LDA gives TlK<sub>2</sub>InCl<sub>4</sub> [P2/m, No. 10] an incompressibility of 26 GPa.
HSE06 gives Fr<sub>2</sub>TlInI<sub>6</sub> [Fm-3m, No. 225] a calculated E<sub>g</sub> (direct) of 2.331 eV and a hole effective mass (harmonic mean over directions) of 0.490 m₀.
HSE06 predicts that Hf<sub>4</sub>Zr<sub>2</sub>TiCrN<sub>4</sub> [Imm2, No. 44] has a N(E) within ~0.4 eV of E<sub>F</sub> of 0.381 states/eV per atom, a degree of spin polarisation around E<sub>F</sub> of 22.48 % and a largest local spin magnetic moment μ<sub>spin</sub> of 2.917 μB.
HSE06+D3 predicts that SeTe<sub>2</sub> [P1, No. 1] (-1% biaxial strain in the (001) plane) has a calculated E<sub>g</sub> (direct) of 1.163 eV, an energy relative to the unstrained structure of 1.204 meV atom⁻¹ and a mean in-plane stress (negative in compression) of -0.569 GPa.
PET-MAD-S 1.6 (machine-learned potential) gives Ca<sub>2</sub>CuN<sub>2</sub> [I4/mmm, No. 139] a formation energy per atom of -0.68 eV/atom.
r2SCAN+D3(BJ)-ATM predicts that NH<sub>4</sub>At [Imm2, No. 44] has a lowest q = 0 optical phonon frequency ν<sub>opt</sub> (minus sign if imaginary) of -111.9 cm-1, a mean clamped-ion dielectric constant of 3.147 and an isotropically averaged refractive index n(λ → ∞) of 1.774.
MACE-MPA-0 (machine-learned potential) predicts that CaBi<sub>2</sub>HfO<sub>6</sub> [R3, No. 146] has a mean atomic volume of 15.4 Å³ per atom.
SevenNet-l3i5 (machine-learned potential) predicts that LiSrSb [P-6m2, No. 187] has a mean atomic volume of 29.3 Å³ per atom. As measured, LiSrSb (Pnma) has a volume of 27.29 Å³/atom (diffraction).
r²SCAN gives CaRuRhP<sub>2</sub> [I-4m2, No. 119] (on the lattice of SrRuRhP2) a ρ<sub>0λ</sub> along c of 35.91 10⁻¹⁶ Ω m².
GGA-PBEsol gives PdAu<sub>5</sub> [Cmmm, No. 65] (on the lattice of NiAu5) (remark: without LO-TO splitting) a highest-frequency Γ mode without LO–TO splitting of 186 cm-1.
OFR2 gives MoPt<sub>4</sub> [I4/m, No. 87] a N(E) within ~0.4 eV of E<sub>F</sub> of 0.893 states/eV per atom.
r²SCAN gives CaAg3Ga [I4mm] a lowest q = 0 optical phonon frequency ν<sub>opt</sub> (minus sign if imaginary) of 78.77 cm-1.
ωB97X predicts that HfOTe [P4/nmm, No. 129] has a calculated energy band gap of 6.16 eV.
MACE-MPA-0 (machine-learned potential) predicts that HfCuP [P-6m2, No. 187] has an incompressibility of 170 GPa.
rev-vdW-DF2 predicts that WSSe [P-3m1, No. 164] (-2.4% biaxial strain in the (0001) plane) has an energy relative to the unstrained structure of 19.51 meV atom⁻¹ and a mean in-plane stress (negative in compression) of -6.732 GPa.
SCAN+rVV10 gives NbBSe [R-3m, No. 166] a N(E) within ~0.2 eV of E<sub>F</sub> of 0.203 states/eV per atom.
GGA-PBEsol gives Al2Se5 [I4/m] (-1% uniaxial strain along [100]) a calculated E<sub>g</sub> (direct) of 1.911 eV.
GGA-PBEsol predicts that alpha-lithium aluminum oxide [R-3m, No. 166] has a D<sub>calc</sub> of 3.401 g/cm^3, an average nearest-neighbour interatomic distance of 1.962 angstrom, a cell parameter a of 2.803 angstrom, a c-axis lattice parameter of 14.19 angstrom and an average distance from the Al site to its 6 nearest neighbors of 1.915 angstrom. Experimentally, it has a density of 3.4 g/cm³ (α, theoretical density) and a = 2.8, c = 14.216 Å (α).
HISS predicts that Ca<sub>2</sub>Pd<sub>2</sub>Li [Immm, No. 71] has a mean atomic volume of 22.1 Å³ per atom.
r²SCAN predicts that Zr<sub>2</sub>Nb<sub>2</sub>Cu [I4/mmm, No. 139] has an electrical resistivity at 300 K of 41.5 micro-ohm cm.
r²SCAN gives MgZn3O4 [P-43m] a mean atomic volume of 11.8 Å³ per atom.
GGA-PBEsol predicts that ScBi<sub>2</sub>InO<sub>6</sub> [R3, No. 146] has a cell parameter a of 5.771 angstrom, a c-axis lattice parameter of 14.46 angstrom, a D<sub>calc</sub> of 8.048 g/cm^3, an average nearest-neighbour interatomic distance of 2.131 angstrom and a mean separation ⟨d⟩ between bismuth and its 6 closest neighbors of 2.391 angstrom.
MACE-MPA-0 (machine-learned potential) gives Cs2AgCl [R3m] an incompressibility of 8 GPa.
GGA-PBEsol gives ruthenium metal (Ru) a mean atomic volume of 13.3 Å³ per atom. In experiments on Ru (P63/mmc), the volume is 13.57 Å³/atom (diffraction).
HSE06 predicts that Mg2NiN2 [C2/m] (+3% biaxial strain in the (001) plane, other dimensions held) has an energy relative to the unstrained structure of 18.37 meV atom⁻¹ and a mean in-plane stress (negative in compression) of 7.495 GPa.
LAK gives cubic copper(I) nitride (+2.25% biaxial strain in the (001) plane) a mean atomic volume of 15.0 Å³ per atom. Experiment gives unstrained Cu3N (Pm-3m) a volume of 13.87 Å³/atom (diffraction).
GGA-PBEsol gives MgRuIn [Pmmm, No. 47] a N(E) within ~0.2 eV of E<sub>F</sub> of 0.703 states/eV per atom, a Fermi velocity averaged over the Fermi surface of 4.123 10⁵ m/s, a Hill-averaged shear modulus G<sub>H</sub> of 48.95 GPa, a Hill Young's modulus E<sub>H</sub> of 125.4 GPa, a Voigt-Reuss-Hill Poisson ratio ν<sub>VRH</sub> of 0.281 and a longitudinal acoustic velocity (polycrystalline average) of 4.933 km/s.
GGA-PBEsol predicts that CdAlGeN<sub>3</sub> [P2<sub>1</sub>, No. 4] has a mean atomic volume of 12.1 Å³ per atom.
HSE06 gives ZnGaAlS4 [I-4] a calculated energy band gap of 4.07 eV.
HSE06 gives BaSrNCl [R3m, No. 160] a mean atomic volume of 25.3 Å³ per atom.
HSE06 predicts that Rh3Zn2Sb [P-3m1] has a formation energy per atom of -0.66 eV/atom.
r²SCAN gives InGa<sub>4</sub>P<sub>3</sub>Sb<sub>2</sub> [R3m, No. 160] a lowest q = 0 optical phonon frequency ν<sub>opt</sub> (minus sign if imaginary) of 39.37 cm-1.